DFT results

PbPtF$_6$ (space group R-3, #148) by HSE → computed direct band gap 4.56 eV, density 7.80 g cm⁻³; vs measured: PbPtF6 (BaGeF6 type, R-3m): density 7.98 g/cm³ (powder)
lithium trifluoroberyllate (space group R-3c, #167) by r²SCAN → computed direct band gap 9.12 eV
vacancy-ordered double perovskite cesium hafnium chloride by HSEsol → computed direct band gap 5.55 eV, density 3.87 g cm⁻³, energy above the lowest-energy combination of other phases -68 meV/atom; vs measured: optical gap 5.6 eV (powder, photoluminescence excitation maximum of the intrinsic 375 nm emission), density 3.9 g/cm³ (single crystal)
ZrGeTe$_4$ (space group Cmc2$_1$, #36) by HSE → computed direct band gap 0.86 eV